According to r²SCAN, the (11-20) surface of Ru2Ni3Cu2 in R-3m (5.2 Å film) has a magnetic moment of 0.32 μB/atom.

At the revTPSS level, Pb5SSe2Te2 in C2/m (remark: doubtful) shows an effective mass of electrons of 0.15 m_0.

At the MACE-MPA-0 (machine-learned potential) level, a 2D sheet of 1T-chromium ditelluride in P-3m1 (1 layer) (remark: doubtful: it includes the strain energy of another functional's geometry) shows a heat of formation of -0.20 eV per atom.

According to BEEF-vdW, the (110) face of monoclinic strontium orthogermanate in P21/m (7.9 Å film) (remark: doubtful: it includes the strain energy of another functional's geometry) has a surface formation energy of 0.91 J/m2.

At the HSE level, monoclinic Ba6Ge4InZn3 in C2 shows an electronic density of states near the Fermi level (within about 0.4 eV) of 0.430 states/eV per atom.

According to GGA-PBEsol, O-site N in cubic CaO6PtRa2 in Fm-3m (1 in 24) has an electronic density of states near the Fermi level (within about 0.4 eV) of 0.627 states/eV per atom.

According to r2SCAN+D3(BJ), bismuthinite (Bi2S3) in Pnma has a directional harmonic mean hole mass ⟨1/mh*⟩⁻¹ of 1.749 m_0.

At the r²SCAN level, the (001) surface of VO in P4/nmm (8.9 Å film) (remark: doubtful: this method may have relaxed the cell to another structure than the given one) shows a work function of 3.61 eV.

According to HSE, a neutral Mo-on-S antisite (next to 2 Mo and 1 Ti) in a sheet of MoReS6Ti (27-atom cell) has an electronic density of states near the Fermi level (within about 0.4 eV) of 0.138 states/eV per atom.

At the r²SCAN level, Cd-site Ga in monoclinic cesium tetraiodocadmate in P21/m (1 in 4) shows a theoretical widest gap in the density of states around EF of 1.656 eV and a theoretical HOMO-LUMO gap of 0.607 eV.

According to GGA-PBEsol, the (001) face of orthorhombic GeRhTe in Pbca (11.5 Å film) has an ionization energy of 5.10 eV.

According to GGA-PBEsol, orthorhombic Fe2Mn in Fmmm has a magnetic moment of 1.65 μB/atom.

At the r²SCAN level, the (100) face of tetragonal CaNRhSi in P4/nmm (5.8 Å film) shows a surface formation energy of 1.56 J/m2.

At the HSE level, Ge-site Se in beta-germanium nitride in P63/m (1 in 18) shows a length of lattice vector a of 7.968 Å, a c-axis lattice parameter of 3.119 Å, an avg. dopant–NN distance (4 neighbors) of 1.965 Å and a change in average atomic volume of 0.650 %.

According to r2SCAN-L, Sb-site Sn in triclinic Bi2SSb2Te5 in P-1 (1 in 6) (remark: doubtful: it includes the strain energy of another functional's geometry) has a substitution energy E_sub of -0.11 eV.

According to EAM (force field), tetragonal Co3Cu3Ni in I4mm (remark: without LO-TO splitting) has a maximum zone-center phonon frequency (no LO-TO splitting) of 299 cm^-1.

At the GGA-PBEsol level, the (001) face of tetragonal Ca5Se4Te in I4/m (9.0 Å film) shows an ionization energy of 4.71 eV.

According to r²SCAN, V2Ni10AsP in I4/mmm has an electronic density of states near the Fermi level (within about 0.4 eV) of 0.727 states/eV per atom, a spin polarization ratio near the Fermi energy of 47.78 %, a largest on-site spin moment of 1.217 μB and an enthalpy of mixing ΔH_mix from the P4/mmm end members VNi5As and VNi5P of 9.269 meV per atom.

According to SCAN+rVV10, Ir substituting for Os in OsHCl6 in C2/m (1 in 4) (remark: doubtful: it includes the strain energy of another functional's geometry) has a substitution energy E_sub of 0.47 eV.

According to DFT-LDA, a neutral interstitial H atom in trigonal AgBa3O9Sb2 in P-3m1 (45-atom cell) (remark: doubtful: a missing or small moment may come from starting with too little spin, or none) has an electronic density of states near the Fermi level (within about 0.4 eV) of 0.219 states/eV per atom.

According to BEEF-vdW, S-site Ge in 2H-niobium disulfide in P63/mmc (1 in 16) has an electronic density of states near the Fermi level (within about 0.4 eV) of 0.580 states/eV per atom.

According to HSE, a neutral Ru-on-Li antisite (8-fold site) in rhombohedral H6Li4Ru in R-3c (44-atom cell, from the pure elements) (remark: doubtful: it includes the strain energy of another functional's geometry) has a formation energy E_f of 3.22 eV.

At the r²SCAN level, S-site As in rhombohedral SSe2TeZn4 in R3m (1 in 4) (remark: doubtful) shows a total magnetic moment per cell of 0.481 μB and a largest on-site spin moment of 0.051 μB.

Experimentally, Sb2SeTe2 (R-3m) has a band gap of 0.34 eV (296 K, optical transmission). At the HSE12s level, tetradymite-type Sb2SeTe2 in R-3m shows a theoretical widest gap in the density of states around EF of 0.359 eV and a theoretical HOMO-LUMO gap of 0.359 eV.